HSE06+D3(BJ) predicts that MnI2 (C2/m) has a theoretical bandgap of 3.4 eV. Measurements on MnI2 (P-3m1) find a band gap of 4.4 eV (film, 1 layer, scanning tunnelling microscopy and spectroscopy).
PBEsol predicts that BeMgO2 (I-42d) has a lowest zone-center optical phonon frequency (negative if imaginary) of 303.3 cm⁻¹.
PBEsol+D3 predicts that ordered InGaTe<sub>1.5</sub>S<sub>1.5</sub> (Cm) has a cell volume per atom of 26 A^3/atom.
PBEsol predicts that Nb<sub>3</sub>CrC<sub>2</sub>N<sub>2</sub> (P3m1) (nonmagnetic calculation) has a cell volume per atom of 10 A^3/atom.
PBEsol predicts that ScTa<sub>6</sub>Nb<sub>2</sub> (P-3m1) has a cell volume per atom of 18 A^3/atom.
HISS+SOC predicts that orthorhombic perovskite BaTiO<sub>3</sub> (+1.8% [001]/[010] shear strain) has a theoretical bandgap of 4.5 eV. In experiments on unstrained BaTiO3 (tetragonal, P4mm), the band gap is 3.3 eV.
vdW-DF-cx predicts that CrPt<sub>3</sub>S<sub>8</sub> (C2/m) has a net magnetization of 0.2 μB per atom.
HSE06 predicts that NaCl-type CdS (under 2.5 GPa) has a cell volume per atom of 20 A^3/atom. Experimentally, CdS (F-43m) at ambient pressure has a volume of 24.81 Å³/atom (diffraction).
vdW-DF-cx+U gives Lu2C (R-3m) an electronic density of states near the Fermi level (within about 0.2 eV) of 0.762 states/eV per atom and a mean Fermi velocity ⟨v<sub>F</sub>⟩ of 2.228 10⁵ m/s.
PBEsol gives Hf<sub>4</sub>FeZn<sub>3</sub> (P4/mmm) (moments aligned ferromagnetically) a formation energy per atom of -0.3 eV atom⁻¹.
PBEsol gives WMoRuNi (Pmm2) (under uniaxial strain of +0.8% in the [010] direction) an electronic density of states near the Fermi level (within about 0.2 eV) of 0.951 states/eV per atom, a mean Fermi velocity ⟨v<sub>F</sub>⟩ of 3.510 10⁵ m/s, a strain-induced change in total energy of 0.985 meV atom⁻¹ and a σ<sub>uniaxial</sub> (tensile > 0) of 3.018 GPa.
r2SCAN+rVV10 gives BaPtO3 (P6_3/mmc) a cell volume per atom of 15 A^3/atom.
r²SCAN gives V<sub>3</sub>Se<sub>4</sub> (P-1) (under uniaxial strain of -1.5% in the [001] direction) (remark: doubtful: it relaxed to a cell whose proportions differ from the given one's by over 8%) a net magnetization of 0.6 μB per atom.
optB88-vdW predicts that SrVF6 (R-3m) (spins alternating (10-11) planes) (remark: doubtful: it includes the strain energy of another functional's geometry) has an energy difference E − E<sub>FM</sub> (reference initialized as FM) of -2.92 meV per V atom.
SevenNet-0 (machine-learned potential) gives Ti<sub>5</sub>VC<sub>6</sub> (C2/m) a formation energy per atom of -0.8 eV atom⁻¹.
MACE-MPA-0 (machine-learned potential) gives CaFeIrGe<sub>2</sub> (I-4m2) a cell volume per atom of 18 A^3/atom.
SevenNet-l3i5 (machine-learned potential) predicts that BaRhIrSn<sub>2</sub> (P4/nmm) has a lowest zone-center optical phonon frequency (negative if imaginary) of 35.76 cm⁻¹.
HSE06 predicts that Ag<sub>4</sub>CuCl<sub>5</sub> (R3m) (+1.6% biaxial strain parallel to (0001)) has a theoretical minimum direct band gap of 2.096 eV, a strain-induced change in total energy of 1.044 meV atom⁻¹ and an average of the two in-plane principal stresses (tension taken as positive) of 0.453 GPa.
r²SCAN gives CeCo3B2 (P6/mmm) an electronic density of states near the Fermi level (within about 0.2 eV) of 0.481 states/eV per atom.
r²SCAN gives InSbO4 (Cmcm) a θ<sub>D</sub> from elastic constants of 300.7 K.
PBEsol gives Fe2Cr3Se8 (R3m) a density of 5.853 g cm⁻³, an average nearest-neighbor distance ⟨d<sub>NN</sub>⟩ of 2.370 Å, a cell length a of 7.162 Å, a cell length c of 17.23 Å and a mean first-shell distance at the Se site of 2.438 Å.
PBEsol gives Sr<sub>2</sub>BiI (R-3m) a hole effective mass (harmonic mean over directions) of 0.330 m_0, a Voigt–Reuss–Hill shear modulus of 13.37 GPa, a Young's modulus (Voigt–Reuss–Hill average) of 33.57 GPa, an elastic modulus C<sub>11</sub> of 44.86 GPa and an elastic modulus C<sub>12</sub> of 14.97 GPa.
HISS gives MgCdGe (F-43m) (+2.25% uniaxial strain along [111]) (remark: doubtful: the result may have an error that comes from the set-up or the analysis) a cell volume per atom of 22 A^3/atom.
HSE06 predicts that Ba<sub>2</sub>SrI<sub>6</sub> (P-62m) has a theoretical bandgap of 3.8 eV.